When LiMn2PbF9 (C2/c) is calculated with PBE+U, the heat of formation is -2.82 eV atom⁻¹.
We ran rev-vdW-DF2 on ordered GeS0.25Se0.75 (Pm, No. 6) (-3% (001) biaxial strain) and found that its E_strained − E_unstrained is 14.45 meV per atom and its half-trace of the in-plane stress tensor (compression negative) is -3.545 GPa.
When LaIn6 (P4/nbm) (+1.5% uniaxial strain along [100]) is calculated with WC, the average DOS within approximately ±0.4 eV of the Fermi level is 0.275 states/eV per atom.
When La2Ti2O7 (Cmc21, No. 36) (shear strain of +3.6% between the [010] and [100] directions) is calculated with PBE (remark: doubtful), the mh* (harmonic average over directions) is 4.391 m_e.
When ordered Sn0.2Si0.8C (R3m, No. 160) (-1.2% (10-10) biaxial strain) is calculated with GFN1-xTB (tight binding), the atomic volume is 11.4 A^3/atom.
When InSb (Immm, No. 71) is calculated with PBEsol, the atomic volume is 26.6 A^3/atom. As measured, InSb (F-43m) has a volume of 33.85 Å³/atom (diffraction).
We ran PBE+D3(BJ) on PdNiTe4 (P2/m, No. 10) (-3% (001) biaxial strain) and found that its average DOS within approximately ±0.2 eV of the Fermi level is 0.480 states/eV per atom, its E_strained − E_unstrained is 15.02 meV per atom and its half-trace of the in-plane stress tensor (compression negative) is -3.670 GPa.
When tausonite (SrTiO3) (+1% [001] uniaxial strain) is calculated with PBE, the conduction-band effective mass is 0.59 m_e. Experimentally, SrTiO3 (Pm-3m) has an electron mass of 1.5 mₑ (a cyclotron mass, at a low temperature, by quantum oscillations, on electron-doped single crystals).
We ran r2SCAN+D3(BJ) on LiBiSCl2 (Cmcm, No. 63) and found that its crystal density is 4.911 g/cm^3, its average nearest-neighbor distance is 2.537 Å, its lattice parameter a is 3.872 Å, its cell parameter along the b axis is 12.26 Å, its c-axis length is 9.084 Å and its average distance from the Li site to its 2 nearest neighbors is 2.406 Å.
We ran PBE on a 2D slab of SnVS4 and found that its average nearest-neighbor distance is 2.425 Å, its thickness t measured between outermost atomic centres is 2.872 Å, its lattice parameter a is 3.470 Å, its cell parameter along the b axis is 6.293 Å and its average distance from the Sn site to its 6 nearest neighbors is 2.583 Å.
We ran PBEsol on NaSbO3 (P4/mbm, No. 127) (remark: without LO-TO splitting) and found that its highest optical phonon frequency at Γ is 791 cm-1.
When BaSrNF (R3m, No. 160) is calculated with PBEsol, the conduction-band effective mass is 0.64 m_e.
When W2MoO9 (Cmmm, No. 65) (-0.5% (001) biaxial strain) is calculated with MACE-MPA-0 (machine-learned potential), the E_strained − E_unstrained is 1.007 meV per atom and the half-trace of the in-plane stress tensor (compression negative) is -2.086 GPa.
When ordered Ga0.2Al0.8As (Imm2, No. 44) is calculated with LDA, the heat of formation is -0.47 eV atom⁻¹.
When NiNaF3 (Pm-3m, No. 221) (in the NiHgF3 lattice) is calculated with MACE-MPA-0 (machine-learned potential), the longitudinal wave speed cL in a polycrystal is 5.432 km/s, the vt (polycrystal) is 3.040 km/s and the Debye temperature from elastic constants is 423.1 K.
We ran LDA on Zr2N2S (P63/mmc) (+1.5% uniaxial strain along [1-100]) and found that its lattice parameter a is 3.606 Å, its c-axis length is 12.58 Å, its crystal density is 5.749 g/cm^3, its average nearest-neighbor distance is 2.242 Å, its smallest first-neighbour distance of zirconium is 2.111 Å and its maximum first-shell Zr–neighbour separation r_max is 2.154 Å. Experimentally, unstrained Zr2N2S (P63/mmc) has a = 3.602, c = 12.817 Å (powder, diffraction).
When ScRh6C2Se2 (Pm) (+2% biaxial strain in the (010) plane) is calculated with PBEsol, the atomic volume is 14.2 A^3/atom.
We ran PET-OMat-S (machine-learned potential) on Cs2Zn3N2S (P6/mmm, No. 191) (remark: without LO-TO splitting) and found that its highest optical phonon frequency at Γ is 814 cm-1.
When ordered Na0.5Li0.5Cl (P4/mmm, No. 123) is calculated with PET-MAD-S 1.6 (machine-learned potential), the G_Hill is 19.04 GPa, the VRH Young's modulus is 47.47 GPa, the elastic stiffness c11 is 55.17 GPa, the elastic stiffness c12 is 22.39 GPa, the elastic stiffness c13 is 15.65 GPa and the elastic stiffness c33 is 62.98 GPa.
When Na3Cr3GeO8 (P2/m, No. 10) (uniaxial [010] strain of +2%, laterally clamped) is calculated with PBEsol, the average nearest-neighbor distance is 2.040 Å, the smallest first-neighbour distance of chromium is 1.997 Å and the maximum first-shell Cr–neighbour separation r_max is 2.015 Å.
When Ba2CaMoO6 (I4/m, No. 87) is calculated with HSE06, the calculated direct band gap is 3.496 eV.
We ran PET-OMat-S+D3(BJ) (machine-learned potential) on ordered InP0.125As0.875 (R3, No. 146) and found that its G_Hill is 25.37 GPa, its VRH Young's modulus is 65.90 GPa, its elastic stiffness c11 is 88.62 GPa, its elastic stiffness c12 is 38.80 GPa, its elastic stiffness c13 is 37.43 GPa and its elastic stiffness c33 is 86.51 GPa.
We ran PBEsol on Hg4ZnSe5 (R3m) and found that its atomic volume is 27.6 A^3/atom.
When LaLuO3 (P3m1, No. 156) is calculated with mBJ, the mh* (harmonic average over directions) is 1.647 m_e.
We ran PBE on H2TaNbO6 (R3) and found that its calculated bandgap is 2.43 eV.
We ran PBE+D3(BJ) on WTi2ReS8 (P-6m2) (+0.8% biaxial strain in the (0001) plane) and found that its E_strained − E_unstrained is 1.409 meV per atom and its half-trace of the in-plane stress tensor (compression negative) is 1.806 GPa.
When YNdO3 (P3m1, No. 156) (8 GPa) is calculated with PBE, the lattice parameter a is 3.693 Å, the c-axis length is 5.817 Å, the crystal density is 6.795 g/cm^3, the average nearest-neighbor distance is 2.291 Å, the smallest first-neighbour distance of yttrium is 2.198 Å and the maximum first-shell Y–neighbour separation r_max is 2.250 Å.
We ran PBE+D3(BJ) on SbVP2Cl2 (P-6m2, No. 187) (in the SbVP2Br2 lattice) and found that its net magnetic moment μ is 0.04 μ_B/atom.
We ran LDA on SrZrFe4 (F-43m) (no spin) (remark: doubtful: it includes the strain energy of another functional's geometry) and found that its energy relative to the ferromagnetically initialized state is 98.07 meV per Fe atom.
We ran PBEsol on RuNiAl2 (Cmmm, No. 65) (+3% [100] uniaxial strain) and found that its average DOS within approximately ±0.2 eV of the Fermi level is 0.255 states/eV per atom, its E_strained − E_unstrained is 8.259 meV per atom and its axial stress under uniaxial loading (tensile positive) is 6.900 GPa.
When perovskite BaSnO3 is calculated with PBE, the crystal density is 6.870 g/cm^3, the average nearest-neighbor distance is 2.268 Å, the lattice parameter a is 4.189 Å and the average distance from the Ba site to its 5 nearest neighbors is 2.962 Å. Measurements on it find a density of 7.23 g/cm³ (cubic, calculated from lattice constant) and a = 4.117 Å (cubic).
When ZrSiO4 (Cmmm, No. 65) is calculated with r2SCAN+D3(BJ)-ATM, the atomic volume is 10.2 A^3/atom. Experiment gives ZrSiO4 (I41/amd) a volume of 10.88 Å³/atom (diffraction).